Compound & Space group & System & Functional & Remark & Result & observed \\
\hline
CuIn$_{2}$PS$_{2}$ & I-4m2, #119 & (100) facet, 8.0-Å-thick slab & HSE06 & - & electron affinity 4.34 eV & - \\
SrCaTi2O6 & I-42m & (100) surface, 10.9 Å film & PBE & - & mean distance to the nearest neighbour 1.987 Å; distance between the film's outermost nuclei 10.16 Å; shortest distance between two atoms 1.770 Å & - \\
TiCl4 & P2/c & - & vdW-DF-cx & - & volume 24.7 Å³/atom & TiCl4 (P21/c): volume 29.62 Å³/atom (150 K, diffraction) \\
rock-salt lead telluride & - & neutral lead monovacancy, cell size N$_{atoms}$ = 32 & PBEsol & - & mean outward shift of the defect site's first shell of neighbours 0.007 Å; largest shift of a host atom 0.039 Å & - \\
MgHfN2 & I-42d & (110) surface, 8.6 Å film & LAK & - & ionization potential 4.16 eV & - \\
C15 HfZn$_{2}$ & Fd-3m, #227 & neutral hafnium monovacancy, cell size N$_{atoms}$ = 24 & PBE & doubtful & density of states within about 0.4 eV of the Fermi level 0.727 states/eV per atom & - \\
AgBiS & Pnma, #62 & - & PET-MAD-S 1.6 (machine-learned potential) & - & volume 28.2 Å³/atom & - \\
TiGeSi & Fdd2, #43 & zinc incorporated on the silicon sublattice, 1 out of 12 & PBEsol & - & substitution energy 0.90 eV & - \\
hafnium titanate & C2/m, #12 & (100) facet, 10.1-Å-thick slab & PBEsol & - & surface energy 1.07 J/m2 & - \\
SrInAl$_{2}$Sb & P3m1, #156 & - & PBE & - & density of states within about 0.4 eV of the Fermi level 0.311 states/eV per atom & - \\
SrNi$_{2}$Ge$_{2}$ & I4/mmm, #139 & (101) facet, 11.5-Å-thick slab & LDA & - & work function 4.59 eV & - \\
Ge$_{3}$Si$_{5}$ & P3m1, #156 & aluminum incorporated on the germanium sublattice (site 3 of 3), 1 out of 12 & MS2 & - & calculated widest gap near the Fermi level 0.567 eV; calculated gap between filled and empty levels 0.000 eV & - \\